DFT results

[r²SCAN+rVV10] orthorhombic CsNa2Sb (Pmmn): magnetic moment = 0.00 μB per atom
[r²SCAN+rVV10] monoclinic AgNO3 (C2/c): magnetic moment = 0.00 μB per atom
[r2SCAN] Cu3Al (P63/mmc), species: O2: energy given off on taking up O2 = 10.12 eV per molecule, mass that the first step takes up as O2 = 1.5 %
[HSE06] B2 MgO: calculated least direct gap = 5.34 eV, density = 3.72 g/cm³, energy above competing phases = 801 meV/atom; vs observed: MgO (Fm-3m): band gap = 7.8 eV, density = 3.58 g/cm³ (Irtran 5)
[HSE06] orthorhombic MgHF (Cmmm): static dielectric constant = 7.3
[r²SCAN+rVV10] orthorhombic ordered Mg0.5Zn0.5As2 (F222): electron effective mass = 0.21 electron masses
[PBEsol, from the optical spectrum] Heusler LuPd2In, wavelength: 633, thickness: 10: plasma energy of the free electrons = 6.17 eV
[r²SCAN+D4] monoclinic Hg2SeO2F2 (P2/c): calculated band gap = 3.63 eV
[r²SCAN+D4] demicheleite-(I) (BiSI) (Pnma): holes' least distance to the next band, among the states near their edge = 0.00 eV, hole mass in the lightest direction = 0.98 mₑ, hole mass in the heaviest direction = 1.93 mₑ, holes' distance to the next band at their edge = 0.12 eV, limited density-of-states mass of the electrons = 1.26 mₑ
[the Wannier-Mott model (on r²SCAN's masses and permittivity)] monoclinic Sc3Ga5O12 (P2_1) (remark: by the Wannier-Mott model): calculated binding energy of the exciton that the optical gap counts = 0.30 eV
[PBEsol] orthorhombic LaAgSi2 (Cmcm): product of λ and the phonons' mean square energy = 175 meV², logarithmic mean energy of the phonons that couple = 20.0 meV
[HSE06] KNaBaH4 (I4mm): calculated least direct gap = 4.45 eV
[r2SCAN] hexagonal Th2SnPo (P6_3/mmc): density = 9.59 g/cm³, energy above competing phases = 22 meV/atom, cohesive energy = 5.12 eV/atom, states at Fermi level = 0.44 per eV per atom
[r2SCAN] trigonal IrPtB (P-3m1): density = 18.00 g/cm³, energy above competing phases = 74 meV/atom, cohesive energy = 6.51 eV/atom, states at Fermi level = 0.35 per eV per atom
[r2SCAN] trigonal La2O2Se (P-3m1): electron effective mass = 1.00 electron masses
[r²SCAN, without spin-orbit coupling, averaged at 300 K] Mg2NiH4 (P41212): mean hole mass = 1.00 mₑ
[HSE06] half-Heusler HfIrSb: calculated band gap = 1.76 eV
[r2SCAN] Pd3V2S8 (Pbam): formation energy = -0.67 eV per atom
[phonons alone in PBEsol, at 300 K] half-Heusler NiZnSb: mean free path of electrons at 300 K = 13.2 nm
[r2SCAN] orthorhombic ordered Ta0.5Nb0.5NCl (Pmm2): magnetic moment = 0.00 μB per atom
[r2SCAN] tetragonal NaReSiO6 (I-4): density = 5.93 g/cm³, cohesive energy = 5.45 eV/atom
[r2SCAN] PdAu2 (I4/mmm): density = 16.58 g/cm³, energy above competing phases = 16 meV/atom, states at Fermi level = 0.39 per eV per atom
[HSE06+D3] orthorhombic ScO(OH) (Cmc2_1): magnetic moment = 0.00 μB per atom
[PET-MAD, harmonic (on a structure that the potential relaxed and DFT didn't)] orthorhombic SrNiPbSn (Cmcm): lowest optical phonon at Γ (negative if imaginary) by a learned potential = 17 cm⁻¹, highest phonon at Γ without the LO shift by a learned potential = 197 cm⁻¹, lowest phonon among the waves that double the cell (negative if imaginary) by a learned potential = 14 cm⁻¹, most imaginary phonon (negative, or 0 if there is none) by a learned potential = 0 cm⁻¹, top of the phonon spectrum by a learned potential = 207 cm⁻¹, mean phonon frequency by a learned potential = 109 cm⁻¹
[r2SCAN] tetragonal Ca5Au3 (I4/mcm): density = 5.92 g/cm³, energy above competing phases = -1 meV/atom, cohesive energy = 3.30 eV/atom, states at Fermi level = 0.56 per eV per atom
[r2SCAN] CdCrSe2 (I212121): largest atomic moment = 3.51 μB, magnetisation = 0.47 T, lead of parallel spins over the best other order = 29 meV per magnetic atom
[r2SCAN] AgSr2BiS4 (Cmmm): density = 5.10 g/cm³, energy above competing phases = 30 meV/atom, cohesive energy = 3.93 eV/atom
[r2SCAN] monoclinic BiNbO4 (P2/c): electron effective mass = 1.38 electron masses
[PBE] V2MoB4 (Immm): magnetic moment = 0.00 μB per atom
[linear response in r²SCAN] D022 NbGa3: electron-phonon coupling λ = 0.10
[r2SCAN] tetragonal Li7TaO4F4 (I4/mmm): formation energy = -2.92 eV per atom
[HSE06] Cd3O2S (Cmcm): formation energy = -0.87 eV per atom